Simulation summary

Ag$_{3}$Cu$_{3}$Sn$_{2}$ intermetallic (Pm), uniaxial [001] strain of +1% by PET-MAD-S 1.6 (machine-learned potential) => V/N 16.5 Å3/atom
CdGeP$_{2}$ (cadmium germanium phosphide) (I$\bar{4}$2d), at the lattice parameters of ZnGeP$_{2}$ by PBE+U => calculated minimum direct energy gap 1.454 eV; vs measured: unstrained CdGeP2 (I-42d): band gap = 1.8 eV (77 K, direct, E parallel c, photoluminescence)
Cs2AuInCl6 (Pmn21) by GGA-PBE => electron band mass 0.63 mₑ
GeHf$_{2}$O$_{6}$ (C222) by GGA-PBEsol => unit cell dimension a 5.994 Å, lattice parameter b 10.05 Å, c-axis length 6.480 Å, ρ 4.472 g/cm³, mean NN distance 1.826 Å, shortest O–X distance (X in the first shell) 1.742 Å
SnWO$_{5}$ (tin tungsten oxide) (Pmn2$_{1}$), (010)-plane biaxial strain: -4.5%, cell clamped out of plane by PET-OMat-S (machine-learned potential) (remark: doubtful) => strain energy per atom 84.00 meV atom⁻¹, mean in-plane stress (negative in compression) -22.80 GPa
KAgSeO$_{6}$ (P312), under an applied pressure of 12 GPa by PET-OMat-S (machine-learned potential) => V/N 12.8 Å3/atom
Ag$_{2}$CdGeSe$_{4}$ (Aem2) by r²SCAN (remark: doubtful: it includes the strain energy of another functional's geometry) => heat of formation -0.36 eV atom⁻¹
Gd$_{5}$Ga$_{3}$B (gadolinium gallium boride) (P6$_{3}$/mcm) by PBE+U => heat of formation -0.35 eV atom⁻¹
Co$_{2}$LaTaN$_{4}$ (cobalt lanthanum tantalum nitride) (I$\bar{4}$m2), under an applied pressure of 6 GPa by GGA-PBEsol => V/N 11.9 Å3/atom
SrMg$_{2}$N$_{2}$ (strontium magnesium nitride) (P4mm), uniaxial [100] strain of -0.5% by SevenNet-l3i5 (machine-learned potential) => strain energy per atom 0.182 meV atom⁻¹, longitudinal stress in uniaxial tension (+) or compression (−) -0.699 GPa
ZrTaC$_{2}$ (zirconium tantalum carbide) (P2/m) by DFT-LDA => calculated band gap 0.00 eV
FePt2 (I4/mmm) by GGA-PBEsol => D(E) averaged from about 0.2 eV below to about 0.2 eV above E$_{F}$ 0.722 states/eV per atom, Fermi-surface average of v$_{F}$ 5.135 10⁵ m/s, spin polarization near E$_{F}$ -28.66 %, highest spin magnetic moment among all atomic sites 3.011 μ_B
Sr$_{2}$BiNbS$_{6}$ (strontium bismuth niobium sulfide) (P4/mmm) by MACE-MPA-0 (machine-learned potential) => V/N 26.6 Å3/atom
La$_{2}$TiAl$_{3}$O$_{9}$ (lanthanum titanium aluminum oxide) (Cmmm) by MACE-MPA-0 (machine-learned potential) => lowest q = 0 optical phonon frequency ν$_{opt}$ (minus sign if imaginary) -227.0 1/cm
CdZnSSe (R3m) by DFT-LDA => VRH shear modulus G 23.44 GPa, Hill-averaged Young's modulus 63.22 GPa, single-crystal elastic constant C11 105.8 GPa, single-crystal elastic constant C12 52.24 GPa, single-crystal elastic constant C13 47.71 GPa
CoAg intermetallic (R$\bar{3}$m) by r²SCAN => DOS(E$_{F}$) 0.501 states/eV per atom, Fermi-surface average of v$_{F}$ 5.789 10⁵ m/s, spin polarization near E$_{F}$ -49.64 %, highest spin magnetic moment among all atomic sites 2.023 μ_B
GaAlN$_{2}$ (gallium aluminum nitride) (P3m1), +1% (0001) biaxial strain by HSE => calculated band gap 4.04 eV
SrAl$_{2}$TiO$_{6}$ (strontium aluminum titanium oxide) (R32), under an applied pressure of 1.5 GPa by r²SCAN => volume change -0.863 %
InVO$_{4}$ (indium vanadate) (I4$_{1}$/a) by GGA-PBEsol (remark: without LO-TO splitting) => highest phonon wavenumber at q = 0 (without LO–TO splitting) 812 1/cm; vs measured: InVO4 (Cmcm): highest zone-centre phonon = 918 cm⁻¹ (Raman)
NiPtRuSi6 (P3m1, No. 156) by r²SCAN+rVV10 => V/N 14.6 Å3/atom
ZrSnSe$_{4}$ (zirconium tin selenide), 2D form, biaxial in-plane strain ε = +1.2% by PET-OMat-S (machine-learned potential) (remark: without LO-TO splitting) => highest phonon wavenumber at q = 0 (without LO–TO splitting) 241 1/cm
GeSiCSn (P3m1), -2% (0001) biaxial strain by optB88-vdW => V/N 18.6 Å3/atom
PbGeSi$_{2}$O$_{8}$ (P3) by r²SCAN => harmonic mean of the directional hole effective masses 3.028 mₑ
CrWCuGa (P4mm), at 12 GPa by GGA-PBE => V/N 13.1 Å3/atom